Task: estimate the r2SCAN+D3(BJ) result for BI3 (boron iodide) [#176] (at 2 GPa).
Answer: cell volume per atom 33 Å^3/atom
When BI3 (P63/m) at ambient pressure is measured, the volume is 38.96 Å³/atom (diffraction).

Task: estimate the MACE-MPA-0 (machine-learned potential) result for barium yttrium cobalt phosphide (BaYCo4P4) [#123] (at 3 GPa).
Answer: cell volume per atom 16 Å^3/atom

Q: What does rVV10 give for CS14 [#166] (at 3 GPa)?
A: The cell volume per atom is 22 Å^3/atom.
When CS14 (R-3m) at ambient pressure is measured, the volume is 25.30 Å³/atom (diffraction).

Task: estimate the GGA-PBEsol result for ordered W0.25Mo0.75 [#10] (+0.75% uniaxial strain along [001]).
Answer: cell volume per atom 15 Å^3/atom